Calculated properties

Crystal, Symmetry, Case, experimental value, Theory, Average volume per atom [Å3/atom]
FePtSi4, R-3m, -, -, GGA-PBE, 14
A15 V3Si, Pm-3n, -2% biaxial strain in the (111) plane, unstrained V3Si (Pm-3n): volume 13.15 Å³/atom (diffraction), GGA-PBE, 13